Computed values

r2SCAN+rVV10 predicts that NbTeCl (space group R3m) has a formation energy per atom of -1.02 eV atom⁻¹.

DFT-r2SCAN predicts that full-Heusler Pd2LiSi has a ρ of 8.00 g/cm³, a cohesive energy per atom of 4.29 eV atom⁻¹ and a total DOS at the Fermi energy of 0.38 per eV per atom.

r2SCAN+rVV10 gives GaSiCl3 (space group P2/m) a volume per atom of 27.4 Å³/atom.

r2SCAN+U predicts that LaBiFeAuO6 (space group Pc) has a formation energy per atom of -1.78 eV atom⁻¹.

r2SCAN+D4 predicts that IrAsTe2Cl (space group P2_1) has a formation energy per atom of -0.40 eV atom⁻¹.

r2SCAN+D4 predicts that α-molybdenum trichloride has a ρ of 3.63 g/cm³ and an energy above the convex hull of competing phases of -84 meV per atom. In the lab, it shows a density of 3.74 g/cm³ (α).

DFT-r2SCAN gives Be2ScC2 (space group P-3m1) a ρ of 3.17 g/cm³, an energy above the convex hull of competing phases of 72 meV per atom and a total DOS at the Fermi energy of 0.34 per eV per atom.

r2SCAN+U predicts that ferric phosphate (space group Cc) has a volume per atom of 14.4 Å³/atom. Experimentally, FePO4 (P3121) has a volume of 13.62 Å³/atom (173 K, diffraction).

DFT-PBE predicts that cubic lanthanum cobalt manganite has a net magnetization of 0.40 μB/atom. Experimentally, La2CoMnO6 (P21/c) has a saturation moment per atom of 0.568 μB (powder, 5 K, vibrating-sample magnetometry at 5 T).

DD-r2SCANH predicts that stishovite (SiO2) (space group P42/mnm) has a calculated band gap Eg of 10.11 eV. In experiments on it, the optical gap is 8.75 eV (single crystal, 290 K, optical absorption threshold).

DFT-r2SCAN predicts that IrLiAs (space group Pnma) (spin-unpolarized) has a ρ of 9.77 g/cm³, a cohesive energy per atom of 4.43 eV atom⁻¹ and a total DOS at the Fermi energy of 0.374 per eV per atom.

DFT-PBEsol predicts that Co3NaSe6 (space group P-31m) has a ρ of 5.22 g/cm³ and a total DOS at the Fermi energy of 0.60 per eV per atom.

DFT-r2SCAN predicts that BaPb (space group Cmcm) has a ρ of 6.85 g/cm³, an energy above the convex hull of competing phases of -56 meV per atom, a cohesive energy per atom of 3.22 eV atom⁻¹ and a total DOS at the Fermi energy of 0.28 per eV per atom.

HSEsol gives Ag3CsS2 (space group P-3m1) a calculated lowest direct bandgap of 3.15 eV, a ρ of 4.64 g/cm³ and an energy above the convex hull of competing phases of -30 meV per atom.

DFT-HSE06 gives Mn2PN3 (space group Cmc21) a calculated lowest direct bandgap of 3.80 eV.

HSEsol gives InCaKAs2 (space group I-4m2) a volume per atom of 29.6 Å³/atom.